PBEsol gives lead zirconate titanate 50/50 (Pmm2) (under biaxial strain of +1% in the (001) plane, other dimensions fixed) an energy relative to the unstrained cell of 2.613 meV/atom and a mean in-plane stress, positive in tension of 2.994 GPa.
PET-OMat-S (machine-learned potential) predicts that tetragonal perovskite potassium metaniobate ([100] axis strained uniaxially by +1%) has a volume of 13.7 Å³/atom. Measurements on unstrained KNbO3 (P4mm) find a volume of 12.98 Å³/atom (diffraction).
PBE gives a 2D sheet of W3S4Se2 a calculated smallest direct gap of 1.870 eV.
PBE predicts that ScBiAl2O6 (P-3m1) has a hole mass (harmonic mean over directions) of 1.256 m_e.
PBE gives defect chalcopyrite cadmium gallium sulfide (remark: doubtful) a lattice constant c of 10.36 Å. As measured, it has a = 5.577, c = 10.08 Å (defect chalcopyrite, 298 K).
PBE predicts that Ba2ZrSnO6 (Fm-3m) (+2% biaxial strain in the (001) plane, other dimensions held) has a mean in-plane stress, positive in tension of 6.126 GPa.
PBE gives ZrNb3C4 (R-3m) ((0001)-plane biaxial strain: -1.5%) a volume of 11.4 Å³/atom.
PBE gives a sheet of Sn2NBr (-0.8% uniaxial strain in its plane, at right angles to a shortest lattice vector) a transverse strain in the plane of 0.203 %.
PBEsol gives Na3BS3 (C2/c) (+1.5% shear strain between [001] and [010]) a static permittivity of 13.0.
LDA gives wüstite (iron monoxide) ((001)-plane biaxial strain: +1%) a density of 6.502 g/cm³, a mean distance to the nearest neighbour of 2.063 Å, a shortest distance from O to its first shell of neighbours of 2.063 Å, a longest distance from O to its first shell of neighbours of 2.109 Å and a strain normal to the (001) plane of -1.222 %. Measurements on unstrained FeO (wüstite, Fm-3m) find a density of 5.9 g/cm³.
PBEsol predicts that ScZnInO4 (R3m) ((0001)-plane biaxial strain: +1%) has a lattice constant a of 3.435 Å, a lattice constant c of 26.20 Å, a density of 5.383 g/cm³, a mean distance to the nearest neighbour of 2.037 Å, a shortest distance from Zn to its first shell of neighbours of 1.970 Å and a longest distance from Zn to its first shell of neighbours of 2.047 Å.
PBE predicts that TiPtSi2 (Pmn21) ((001)-plane biaxial strain: +2%) has a volume of 15.9 Å³/atom.
PBEsol predicts that RuCuAl2 (P4/mmm) (-1% biaxial strain in the (100) plane) (remark: without LO-TO splitting) has a top optical phonon of 432 cm-1.
LDA predicts that TiWTaC3 (P3m1) (under biaxial strain of -1.5% in the (0001) plane, other dimensions fixed) has a density of states within about 0.2 eV of the Fermi level of 0.334 states/eV per atom.
HSE06@PBE gives zinc metagermanate ilmenite (at a pressure of 1.5 GPa) a calculated band gap of 4.35 eV.
PBE0@PBE gives La2YAl3O9 (Cmmm) (at 6 GPa) a calculated band gap of 5.74 eV.
LDA gives MgZnSe2 (R3m) a mean electron mass of 0.12 m_e.
PBEsol predicts that ZrTi7N8 (P2/m) ([001] axis strained uniaxially by +1.2%) has a density of states within about 0.4 eV of the Fermi level of 0.398 states/eV per atom, an energy relative to the unstrained cell of 1.733 meV/atom and a uniaxial stress, positive in tension of 4.966 GPa.
PBE+D3(BJ) predicts that zinc germanium diarsenide (P-4m2) has a volume of 22.8 Å³/atom. In the lab, ZnGeAs2 (I-42d) shows a volume of 22.40 Å³/atom (diffraction).
LDA predicts that SnGeO4 (P-3m1) ((0001)-plane biaxial strain: +2%) has an energy relative to the unstrained cell of 11.86 meV/atom and a mean in-plane stress, positive in tension of 7.767 GPa.
PBEsol gives Mg2HfGeO6 (R3) a volume of 10.5 Å³/atom.
PBE predicts that indium gallium zinc oxide (R3m) has a lattice constant a of 3.354 Å, a lattice constant c of 26.10 Å, a density of 6.151 g/cm³ and a mean distance to the nearest neighbour of 2.008 Å. Experiment gives InGaZnO4 (R-3m) a density of 6.1 g/cm³ (single crystal, epitaxial film, X-ray reflectivity).
PBEsol predicts that WMo (Cmme) has a density of states within about 0.2 eV of the Fermi level of 0.549 states/eV per atom and a mean Fermi velocity of 7.380 10⁵ m/s.
HSE06@PBE predicts that Mg6CdZnSe8 (Cmmm) has a calculated band gap of 1.12 eV.